Calculated properties

formula & space group & method & remark & result & expt. \\
\hline
La4N2Te2Se & C2/m & r2SCAN+rVV10 & - & upper limit of the phonon spectrum 568 cm⁻¹; highest LO phonon frequency at Γ 568 cm⁻¹; arithmetic mean of the phonon frequencies 177 cm⁻¹; TD derived from the average phonon frequency 340 K; largest gap in the vibrational density of states (VDOS) 100 cm⁻¹; vibrational zero-point energy 32.9 meV per atom & - \\
NaEu(CO3)2 & Pmc21 & r2SCAN & has imaginary modes; may be too low, without LO-TO splitting & upper limit of the phonon spectrum 1523 cm⁻¹ & - \\
RbCO2N4 & C2/c & r2SCAN & - & upper limit of the phonon spectrum 1477 cm⁻¹; highest LO phonon frequency at Γ 1470 cm⁻¹; arithmetic mean of the phonon frequencies 605 cm⁻¹; TD derived from the average phonon frequency 1161 K; largest gap in the vibrational density of states (VDOS) 175 cm⁻¹; vibrational zero-point energy 112.6 meV per atom & - \\
6H-BaRuO3 & P63/mmc & r2SCAN & may be too low, without LO-TO splitting & upper limit of the phonon spectrum 635 cm⁻¹ & - \\
AuRhO2 & P63/mmc & r2SCAN & - & upper limit of the phonon spectrum 668 cm⁻¹; highest LO phonon frequency at Γ 668 cm⁻¹; arithmetic mean of the phonon frequencies 354 cm⁻¹; TD derived from the average phonon frequency 678 K; largest gap in the vibrational density of states (VDOS) 79 cm⁻¹; vibrational zero-point energy 65.8 meV per atom & - \\
skutterudite LaRu4As12 & - & r2SCAN & - & upper limit of the phonon spectrum 288 cm⁻¹; arithmetic mean of the phonon frequencies 185 cm⁻¹; TD derived from the average phonon frequency 354 K; largest gap in the vibrational density of states (VDOS) 0 cm⁻¹; vibrational zero-point energy 34.3 meV per atom; specific heat at constant volume at 298 K 0.274 kJ/(kg K) & Debye temperature = 355 K (polycrystal, calorimetric, relaxation calorimetry) \\
YCrIrO6 & P-31c & r2SCAN+U & - & upper limit of the phonon spectrum 717 cm⁻¹; arithmetic mean of the phonon frequencies 370 cm⁻¹; TD derived from the average phonon frequency 709 K; largest gap in the vibrational density of states (VDOS) 77 cm⁻¹; vibrational zero-point energy 68.7 meV per atom; specific heat at constant volume at 298 K 0.393 kJ/(kg K) & - \\
La2MnO6 & C2/c & r2SCAN+U & - & upper limit of the phonon spectrum 945 cm⁻¹; highest LO phonon frequency at Γ 934 cm⁻¹; arithmetic mean of the phonon frequencies 337 cm⁻¹; TD derived from the average phonon frequency 646 K; largest gap in the vibrational density of states (VDOS) 313 cm⁻¹; vibrational zero-point energy 62.6 meV per atom & - \\
K3GdBr6 & C2 & r2SCAN+rVV10 & - & upper limit of the phonon spectrum 186 cm⁻¹; highest LO phonon frequency at Γ 186 cm⁻¹ & - \\
Na2Ca3Si3O10 & C2/c & r2SCAN & - & upper limit of the phonon spectrum 1061 cm⁻¹; highest LO phonon frequency at Γ 1061 cm⁻¹; arithmetic mean of the phonon frequencies 424 cm⁻¹; TD derived from the average phonon frequency 813 K; largest gap in the vibrational density of states (VDOS) 117 cm⁻¹; vibrational zero-point energy 78.8 meV per atom & - \\
Ga2P3O9F3 & P63/m & r2SCAN & - & upper limit of the phonon spectrum 1322 cm⁻¹; highest LO phonon frequency at Γ 1322 cm⁻¹; arithmetic mean of the phonon frequencies 495 cm⁻¹; TD derived from the average phonon frequency 950 K; largest gap in the vibrational density of states (VDOS) 281 cm⁻¹; vibrational zero-point energy 92.1 meV per atom & - \\
CuInO(PO4) & Pnma & r2SCAN & - & upper limit of the phonon spectrum 1174 cm⁻¹; highest LO phonon frequency at Γ 1174 cm⁻¹; arithmetic mean of the phonon frequencies 438 cm⁻¹; TD derived from the average phonon frequency 841 K; largest gap in the vibrational density of states (VDOS) 325 cm⁻¹; vibrational zero-point energy 81.5 meV per atom & - \\
KScH2As2O8 & C2/c & r2SCAN & - & upper limit of the phonon spectrum 3240 cm⁻¹; highest LO phonon frequency at Γ 3240 cm⁻¹; arithmetic mean of the phonon frequencies 566 cm⁻¹; TD derived from the average phonon frequency 1085 K; largest gap in the vibrational density of states (VDOS) 1926 cm⁻¹; vibrational zero-point energy 105.2 meV per atom & - \\
SrAsF5 & Pbcm & r2SCAN & - & upper limit of the phonon spectrum 614 cm⁻¹; highest LO phonon frequency at Γ 614 cm⁻¹; arithmetic mean of the phonon frequencies 242 cm⁻¹; TD derived from the average phonon frequency 464 K; largest gap in the vibrational density of states (VDOS) 80 cm⁻¹; vibrational zero-point energy 44.9 meV per atom & - \\
CsZnBP2O8 & P-1 & r2SCAN & - & upper limit of the phonon spectrum 1233 cm⁻¹; highest LO phonon frequency at Γ 1231 cm⁻¹; arithmetic mean of the phonon frequencies 517 cm⁻¹; TD derived from the average phonon frequency 992 K; largest gap in the vibrational density of states (VDOS) 137 cm⁻¹; vibrational zero-point energy 96.2 meV per atom & - \\
Sr3BiP & Pnma & r2SCAN+rVV10 & - & upper limit of the phonon spectrum 281 cm⁻¹; highest LO phonon frequency at Γ 281 cm⁻¹; arithmetic mean of the phonon frequencies 118 cm⁻¹; TD derived from the average phonon frequency 226 K; largest gap in the vibrational density of states (VDOS) 50 cm⁻¹; vibrational zero-point energy 21.9 meV per atom & - \\
P2TeO7 & P-1 & r2SCAN+rVV10 & - & upper limit of the phonon spectrum 1246 cm⁻¹; highest LO phonon frequency at Γ 1246 cm⁻¹; arithmetic mean of the phonon frequencies 500 cm⁻¹; TD derived from the average phonon frequency 959 K; largest gap in the vibrational density of states (VDOS) 129 cm⁻¹; vibrational zero-point energy 93.0 meV per atom & - \\
BiMg2MnO6 & R3 & r2SCAN+U & may be too low, without LO-TO splitting & upper limit of the phonon spectrum 633 cm⁻¹ & - \\
tetragonal Na3SbS4 & P-421c & r2SCAN & - & upper limit of the phonon spectrum 402 cm⁻¹; highest LO phonon frequency at Γ 402 cm⁻¹; arithmetic mean of the phonon frequencies 169 cm⁻¹; TD derived from the average phonon frequency 324 K; largest gap in the vibrational density of states (VDOS) 124 cm⁻¹; vibrational zero-point energy 31.4 meV per atom & - \\
SrNi4O8 & R-3m & r2SCAN+U & - & upper limit of the phonon spectrum 672 cm⁻¹; highest LO phonon frequency at Γ 668 cm⁻¹; arithmetic mean of the phonon frequencies 417 cm⁻¹; TD derived from the average phonon frequency 801 K; largest gap in the vibrational density of states (VDOS) 0 cm⁻¹; vibrational zero-point energy 77.6 meV per atom & - \\
NdZn5 & P6/mmm & r2SCAN & - & upper limit of the phonon spectrum 249 cm⁻¹; arithmetic mean of the phonon frequencies 131 cm⁻¹; TD derived from the average phonon frequency 252 K; largest gap in the vibrational density of states (VDOS) 0 cm⁻¹; vibrational zero-point energy 24.4 meV per atom; specific heat at constant volume at 298 K 0.306 kJ/(kg K) & - \\
double perovskite La2FeCrO6 & P21/c & r2SCAN+U & - & upper limit of the phonon spectrum 694 cm⁻¹; arithmetic mean of the phonon frequencies 321 cm⁻¹; TD derived from the average phonon frequency 615 K; largest gap in the vibrational density of states (VDOS) 80 cm⁻¹; vibrational zero-point energy 59.6 meV per atom; specific heat at constant volume at 298 K 0.415 kJ/(kg K) & - \\
BaAg2TiS4 & I222 & r2SCAN & - & upper limit of the phonon spectrum 440 cm⁻¹; highest LO phonon frequency at Γ 440 cm⁻¹; arithmetic mean of the phonon frequencies 170 cm⁻¹; TD derived from the average phonon frequency 326 K; largest gap in the vibrational density of states (VDOS) 82 cm⁻¹; vibrational zero-point energy 31.6 meV per atom & - \\
Ba2SrBi2 & P-3m1 & r2SCAN+rVV10 & - & upper limit of the phonon spectrum 119 cm⁻¹; highest LO phonon frequency at Γ 119 cm⁻¹; arithmetic mean of the phonon frequencies 72 cm⁻¹; TD derived from the average phonon frequency 139 K; largest gap in the vibrational density of states (VDOS) 0 cm⁻¹; vibrational zero-point energy 13.5 meV per atom & - \\
InSbSe & Pm & r2SCAN+rVV10 & - & upper limit of the phonon spectrum 221 cm⁻¹; highest LO phonon frequency at Γ 221 cm⁻¹; arithmetic mean of the phonon frequencies 123 cm⁻¹; TD derived from the average phonon frequency 236 K; largest gap in the vibrational density of states (VDOS) 32 cm⁻¹; vibrational zero-point energy 22.8 meV per atom & - \\
Pb2UTeO8 & P21/c & r2SCAN & - & upper limit of the phonon spectrum 832 cm⁻¹; highest LO phonon frequency at Γ 825 cm⁻¹; arithmetic mean of the phonon frequencies 312 cm⁻¹; TD derived from the average phonon frequency 598 K; largest gap in the vibrational density of states (VDOS) 37 cm⁻¹; vibrational zero-point energy 58.0 meV per atom & - \\
ZnPtIrO6 & P-31c & r2SCAN & may be too low, without LO-TO splitting & upper limit of the phonon spectrum 677 cm⁻¹ & - \\
BaCu2O4 & I41/a & r2SCAN & - & upper limit of the phonon spectrum 676 cm⁻¹; highest LO phonon frequency at Γ 676 cm⁻¹; arithmetic mean of the phonon frequencies 339 cm⁻¹; TD derived from the average phonon frequency 650 K; largest gap in the vibrational density of states (VDOS) 39 cm⁻¹; vibrational zero-point energy 63.0 meV per atom & - \\
clinopyroxene NaCrGe2O6 & - & r2SCAN+U & - & upper limit of the phonon spectrum 945 cm⁻¹; highest LO phonon frequency at Γ 945 cm⁻¹; arithmetic mean of the phonon frequencies 399 cm⁻¹; TD derived from the average phonon frequency 766 K; largest gap in the vibrational density of states (VDOS) 152 cm⁻¹; vibrational zero-point energy 74.3 meV per atom & - \\
Li2CoSiO4 & Pna21 & r2SCAN+U & - & upper limit of the phonon spectrum 1006 cm⁻¹; highest LO phonon frequency at Γ 1005 cm⁻¹; arithmetic mean of the phonon frequencies 450 cm⁻¹; TD derived from the average phonon frequency 864 K; largest gap in the vibrational density of states (VDOS) 198 cm⁻¹; vibrational zero-point energy 83.8 meV per atom & - \\
YbClF & P4/nmm & r2SCAN & - & upper limit of the phonon spectrum 382 cm⁻¹; highest LO phonon frequency at Γ 381 cm⁻¹; arithmetic mean of the phonon frequencies 181 cm⁻¹; TD derived from the average phonon frequency 347 K; largest gap in the vibrational density of states (VDOS) 0 cm⁻¹; vibrational zero-point energy 33.6 meV per atom & - \\
Sr2CuRuO6 & Cm & r2SCAN & may be too low, without LO-TO splitting & upper limit of the phonon spectrum 694 cm⁻¹ & - \\